First-principles data

Within r²SCAN+rVV10, AlGeTe3 (space group P-31m) is found to have a gap slope with pressure of -137 meV/GPa, a calculated gap slope with log volume of 3.17 eV and a hydrostatic bulk modulus of 23.1 GPa.
EuCuTeF (space group P4/nmm, No. 129) was studied in r2SCAN meta-GGA, where its gap slope with pressure equals -39.8 meV/GPa, its calculated gap slope with log volume equals 2.30 eV, its calculated least direct gap slope with log volume equals 2.38 eV, its log moment slope with log volume equals 0.02 and its hydrostatic bulk modulus equals 57.7 GPa.
C9H17NO4 (space group P2_1, No. 4) was studied in r²SCAN+rVV10, where its gap slope with pressure equals 130 meV/GPa, its calculated gap slope with log volume equals -1.78 eV, its calculated least direct gap slope with log volume equals -1.78 eV and its hydrostatic bulk modulus equals 13.6 GPa.
Within r2SCAN meta-GGA, AuScSnSeS2 (space group Cmcm) is found to have a gap slope with pressure of -115 meV/GPa, a calculated gap slope with log volume of 5.44 eV, a calculated least direct gap slope with log volume of 1.84 eV and a hydrostatic bulk modulus of 47.3 GPa.
Within r²SCAN+rVV10, SnGeTe2 (space group Pm, No. 6) is found to have a gap slope with pressure of -63.7 meV/GPa, a calculated gap slope with log volume of 2.14 eV, a calculated least direct gap slope with log volume of 2.14 eV and a hydrostatic bulk modulus of 33.5 GPa.
C16H13N3 (space group P-1, No. 2) was studied in r²SCAN+rVV10, where its gap slope with pressure equals -65.8 meV/GPa, its calculated gap slope with log volume equals 0.80 eV, its calculated least direct gap slope with log volume equals 0.73 eV and its hydrostatic bulk modulus equals 12.1 GPa.
Within r²SCAN+U, nickel pyrovanadate (space group P2_1/c, No. 14) is found to have a gap slope with pressure of -8.9 meV/GPa, a calculated gap slope with log volume of 1.02 eV, a calculated least direct gap slope with log volume of 1.02 eV, a log moment slope with log volume of 0.09 and a hydrostatic bulk modulus of 115 GPa.
C8H8EuNO9 (space group P-1, No. 2) was studied in r²SCAN+rVV10, where its gap slope with pressure equals 37.5 meV/GPa, its calculated gap slope with log volume equals -0.90 eV, its calculated least direct gap slope with log volume equals -1.09 eV, its log moment slope with log volume equals 0.12 and its hydrostatic bulk modulus equals 24.1 GPa.
Li2BeSiS4 (space group I-4, No. 82) was studied in r2SCAN meta-GGA, where its gap slope with pressure equals -56.5 meV/GPa, its calculated gap slope with log volume equals 3.06 eV, its calculated least direct gap slope with log volume equals 3.06 eV and its hydrostatic bulk modulus equals 54.2 GPa.
KErTe2 (space group R-3m, No. 166) was studied in r²SCAN+rVV10 (remark: 4f levels left out), where its gap slope with pressure equals -82.7 meV/GPa, its calculated gap slope with log volume equals 2.73 eV, its calculated least direct gap slope with log volume equals 2.02 eV and its hydrostatic bulk modulus equals 33.0 GPa.
Within r2SCAN meta-GGA, thiogallate-type cadmium thioaluminate is found to have a gap slope with pressure of 109 meV/GPa, a calculated gap slope with log volume of -4.79 eV, a calculated least direct gap slope with log volume of -4.35 eV and a hydrostatic bulk modulus of 43.9 GPa. Experimentally, it has a bulk modulus of 44.6 GPa (powder, high-pressure X-ray diffraction).
CsRuInH6 (space group P312, No. 149) was studied in r2SCAN meta-GGA, where its gap slope with pressure equals 24.8 meV/GPa, its calculated gap slope with log volume equals -0.93 eV, its calculated least direct gap slope with log volume equals -0.96 eV and its hydrostatic bulk modulus equals 37.3 GPa.
Within r²SCAN+U, ZnVSi2O6 (space group C2/c) is found to have a gap slope with pressure of -20.6 meV/GPa, a calculated gap slope with log volume of 2.02 eV, a calculated least direct gap slope with log volume of 1.78 eV, a log moment slope with log volume of 0.15 and a hydrostatic bulk modulus of 97.7 GPa.
AgGaSnSe4 (space group I-4, No. 82) was studied in r²SCAN+rVV10, where its gap slope with pressure equals -4.3 meV/GPa, its calculated gap slope with log volume equals 0.15 eV, its calculated least direct gap slope with log volume equals 0.15 eV and its hydrostatic bulk modulus equals 34.3 GPa.
Within r²SCAN+U, FeTi3Sn2(PO4)6 (space group P1, No. 1) is found to have a gap slope with pressure of 34.8 meV/GPa, a calculated gap slope with log volume of -1.71 eV, a calculated least direct gap slope with log volume of -1.84 eV, a log moment slope with log volume of 0.05 and a hydrostatic bulk modulus of 49.2 GPa.
trigonal samarium trihydride was studied in r2SCAN meta-GGA (remark: 4f levels left out), where its gap slope with pressure equals -30.1 meV/GPa, its calculated gap slope with log volume equals 2.30 eV, its calculated least direct gap slope with log volume equals 2.30 eV and its hydrostatic bulk modulus equals 76.4 GPa. Experiment gives SmH3 (hcp) a bulk modulus of 70 GPa (pressure derivative fixed at 4, X-ray compression).
AlPSe2S2 (space group P222, No. 16) was studied in r²SCAN+rVV10, where its gap slope with pressure equals -6.1 meV/GPa, its calculated gap slope with log volume equals 0.06 eV, its calculated least direct gap slope with log volume equals 0.33 eV and its hydrostatic bulk modulus equals 10.3 GPa.
SnGeSe4 (space group P-42c) was studied in r²SCAN+rVV10, where its gap slope with pressure equals -93.0 meV/GPa, its calculated gap slope with log volume equals 2.31 eV, its calculated least direct gap slope with log volume equals 2.31 eV and its hydrostatic bulk modulus equals 24.9 GPa.
Sr3Ga2ZrO8 (space group P-3m1, No. 164) was studied in r2SCAN meta-GGA, where its gap slope with pressure equals 45.4 meV/GPa, its calculated gap slope with log volume equals -4.95 eV, its calculated least direct gap slope with log volume equals -4.52 eV and its hydrostatic bulk modulus equals 109 GPa.
GaMo4Se4S4 (space group F-43m, No. 216) was studied in r2SCAN meta-GGA, where its gap slope with pressure equals -8.5 meV/GPa, its calculated gap slope with log volume equals 0.70 eV, its calculated least direct gap slope with log volume equals 0.70 eV, its log moment slope with log volume equals 0.45 and its hydrostatic bulk modulus equals 82.0 GPa.
HfSnGe2O7 (space group C2, No. 5) was studied in r2SCAN meta-GGA, where its gap slope with pressure equals 9.8 meV/GPa, its calculated gap slope with log volume equals -0.85 eV, its calculated least direct gap slope with log volume equals -0.69 eV and its hydrostatic bulk modulus equals 86.7 GPa.
Within r2SCAN meta-GGA, K2PaF7 (space group C2/c) is found to have a gap slope with pressure of 1.3 meV/GPa, a calculated gap slope with log volume of -0.05 eV, a calculated least direct gap slope with log volume of -0.07 eV and a hydrostatic bulk modulus of 38.2 GPa.
Within r2SCAN meta-GGA, SrAg(SO4)2 (space group P-1, No. 2) is found to have a gap slope with pressure of -7.2 meV/GPa, a calculated gap slope with log volume of 0.38 eV, a calculated least direct gap slope with log volume of 0.17 eV, a log moment slope with log volume of -0.02 and a hydrostatic bulk modulus of 52.5 GPa.
C7H10N2O2 (space group P-1, No. 2) was studied in r²SCAN+rVV10, where its gap slope with pressure equals -87.2 meV/GPa, its calculated gap slope with log volume equals 1.17 eV, its calculated least direct gap slope with log volume equals 0.99 eV and its hydrostatic bulk modulus equals 13.4 GPa.
Within r2SCAN meta-GGA, BaAl4O7 (space group Pmn2_1, No. 31) is found to have a gap slope with pressure of 80.1 meV/GPa, a calculated gap slope with log volume of -3.79 eV, a calculated least direct gap slope with log volume of -4.53 eV and a hydrostatic bulk modulus of 47.3 GPa.
Ca6Sn2O (space group P-3m1, No. 164) was studied in r2SCAN meta-GGA, where its gap slope with pressure equals -14.3 meV/GPa, its calculated gap slope with log volume equals 0.59 eV, its calculated least direct gap slope with log volume equals 0.51 eV and its hydrostatic bulk modulus equals 41.3 GPa.
potassium bromate (space group R3m, No. 160) was studied in r2SCAN meta-GGA, where its gap slope with pressure equals -164 meV/GPa, its calculated gap slope with log volume equals 3.47 eV, its calculated least direct gap slope with log volume equals 3.47 eV and its hydrostatic bulk modulus equals 21.2 GPa. In experiments on it, the bulk modulus is 18.8 GPa (powder, high-pressure X-ray diffraction).
PtSnSe (space group P213) was studied in r2SCAN meta-GGA, where its gap slope with pressure equals 10.2 meV/GPa, its calculated gap slope with log volume equals -1.19 eV, its calculated least direct gap slope with log volume equals -1.39 eV and its hydrostatic bulk modulus equals 116 GPa.
RhPTe (space group P2_13, No. 198) was studied in r2SCAN meta-GGA, where its gap slope with pressure equals 3.5 meV/GPa, its calculated gap slope with log volume equals -0.50 eV, its calculated least direct gap slope with log volume equals -0.72 eV and its hydrostatic bulk modulus equals 141 GPa.
SrPdP2O7 (space group Imma, No. 74) was studied in r2SCAN meta-GGA, where its gap slope with pressure equals -36.0 meV/GPa, its calculated gap slope with log volume equals 2.36 eV, its calculated least direct gap slope with log volume equals 2.32 eV and its hydrostatic bulk modulus equals 65.6 GPa.
ErCo(CN)6 (space group P6_3/mmc, No. 194) was studied in r2SCAN meta-GGA (remark: 4f levels left out), where its gap slope with pressure equals 16.0 meV/GPa, its calculated gap slope with log volume equals -0.92 eV and its hydrostatic bulk modulus equals 57.8 GPa.
durangite (NaAl(AsO4)F) was studied in r2SCAN meta-GGA, where its gap slope with pressure equals 60.2 meV/GPa, its calculated gap slope with log volume equals -6.17 eV, its calculated least direct gap slope with log volume equals -6.17 eV and its hydrostatic bulk modulus equals 102 GPa.